Calculated properties

half-Heusler MgPtSb (space group F-43m)
functional: r²SCAN
modulus of elasticity in shear: 38.2 GPa
Young's modulus: 102 GPa

Rb2SiI6 (space group P4/mnc)
functional: HSE
calculated electronic band gap: 1.1 eV

KTl2Au3Te3 (space group R-3c)
functional: r²SCAN
net magnetic moment μ: 0.0 μ_B/atom

rock-salt MnO (space group Fm-3m)
functional: PBE+U
ρ_calc: 5.14 g/cm^3
expt.: density 5.37 g/cm³ (296 K)

Ni2BeSi (space group Fm-3m)
functional: r²SCAN
ΔHf: -0.5 eV per atom

NdRu3Si2 (space group P6/mmm)
functional: r²SCAN
atomic volume: 16 A^3/atom

F6 Mn1 Sr1 (space group Fm-3m, No. 225)
functional: r2SCAN+U
ΔHf: -3.2 eV per atom

BaMn2Sb2 (space group I4/mmm)
functional: r2SCAN+rVV10
transport spin polarization for the optimal current direction: 0.0 %
maximal altermagnetic spin-splitting energy: 0.00 eV
average AM spin splitting: 0.000 eV

F6 Ti1 V1 (space group Fm-3m, No. 225)
functional: HSE
calculated lowest direct bandgap: 1.81 eV
ρ_calc: 2.93 g/cm^3

CsGa27Ge25Te26 (space group P1), no spin
functional: r2SCAN+rVV10
modulus of elasticity in shear: 11.9 GPa
Young's modulus: 28.2 GPa

Eu2Nb5O9 (space group P4/mmm)
functional: r²SCAN
remark: the magnetic order is undecided
largest atom-resolved magnetic moment: 6.80 μ_B
spontaneous magnetization: 0.78 T
unsigned degree of spin polarisation at EF: 12 %
magnetic energy difference ΔE = E_other − EFM (lowest-energy other order): 2 meV per magnetic atom

ordered Na0.25Li0.75N (space group Pmmm, No. 47)
functional: r²SCAN
ρ_calc: 1.92 g/cm^3
formation energy ΔEcp relative to the most competing phases: 30 meV atom⁻¹
cohesive energy Ec: 3.40 eV per atom
electronic density of states at the Fermi level N(EF): 0.20 per eV per atom

YCd4O(BO3)3 (space group Cm)
functional: r²SCAN
net magnetic moment μ: 0.0 μ_B/atom

alpha-RbN3 (space group I4/mcm)
functional: HSE
calculated lowest direct bandgap: 5.54 eV

Fe2 O7 Sr4 (space group C2/m, No. 12)
functional: r²SCAN
ΔHf: -2.6 eV per atom

Ba2MnV2O7 (space group P-421m)
functional: r²SCAN
remark: the magnetic order is undecided
net magnetic moment μ: 0.0 μ_B/atom

Ga1 Nb1 O4 (space group P2_12_12, No. 18)
functional: r²SCAN
modulus of elasticity in shear: 57 GPa
Young's modulus: 155 GPa

Pd1 S5 Si2 (space group Cm, No. 8)
functional: optB86b-vdW
net magnetic moment μ: 0.0 μ_B/atom

Hf1 Lu1 O4 Rb1 (space group Pmc2_1, No. 26)
functional: HSEsol
calculated electronic band gap: 5.6 eV

Cs3 F6 La1 (space group Fm-3m, No. 225)
functional: r²SCAN
ρ_calc: 4.04 g/cm^3
formation energy ΔEcp relative to the most competing phases: 84 meV atom⁻¹
cohesive energy Ec: 4.58 eV per atom

Rb2OsO2Cl4 (space group I4/mmm)
functional: r2SCAN+rVV10
calculated lowest direct bandgap: 1.93 eV

SrMn5O6 (space group P31m)
functional: PBE+U
net magnetic moment μ: 0.0 μ_B/atom

ZrI2 (space group P-1)
functional: r2SCAN+D3
ρ_calc: 5.83 g/cm^3
formation energy ΔEcp relative to the most competing phases: 58 meV atom⁻¹

Br9 In3 Rb2 (space group P-3m1, No. 164)
functional: r2SCAN+rVV10
ρ_calc: 4.52 g/cm^3
formation energy ΔEcp relative to the most competing phases: 41 meV atom⁻¹
cohesive energy Ec: 2.89 eV per atom

Al3 Cr2 Fe3 O12 (space group R-3, No. 148)
functional: r2SCAN+U
net magnetic moment μ: 0.5 μ_B/atom

Ce2 O3 (space group P-3m1, No. 164)
functional: HSE
calculated electronic band gap: 2.9 eV
expt.: band gap 2.4 eV (optical measurement)

AlF3 (space group Cmmm), compare: structure
functional: DFT-LDA
volume V calculated within the local density approximation (LDA): 12.05 A^3/atom
energy of formation ΔEf (DFT-LDA): -3.780 eV per atom
expt.: AlF3 (R-3c): volume 10.92 Å³/atom (diffraction), formation enthalpy -1504 kJ/mol (298 K)

As1 Bi1 Pd1 Rb2 (space group Ama2, No. 40)
functional: r²SCAN
net magnetic moment μ: 0.0 μ_B/atom

C14 ZrMn2
functional: GGA-PBE
largest atom-resolved magnetic moment: 1.26 μ_B
spontaneous magnetization: 0.34 T
unsigned degree of spin polarisation at EF: 41 %
magnetic energy difference ΔE = E_other − EFM (lowest-energy other order): 7 meV per magnetic atom

Gd1 H1 O2 (space group P2_1, No. 4)
functional: r2SCAN+rVV10
ρ_calc: 6.90 g/cm^3
formation energy ΔEcp relative to the most competing phases: -28 meV atom⁻¹
cohesive energy Ec: 5.91 eV per atom

Gd3GaS6 (space group P21/c)
functional: GGA-PBE
largest atom-resolved magnetic moment: 6.89 μ_B
spontaneous magnetization: 0.36 T
magnetic energy difference ΔE = E_other − EFM (lowest-energy other order): -4 meV per magnetic atom

B2 Mn3 O6 (space group Cc, No. 9)
functional: r2SCAN+U
calculated electronic band gap: 3.0 eV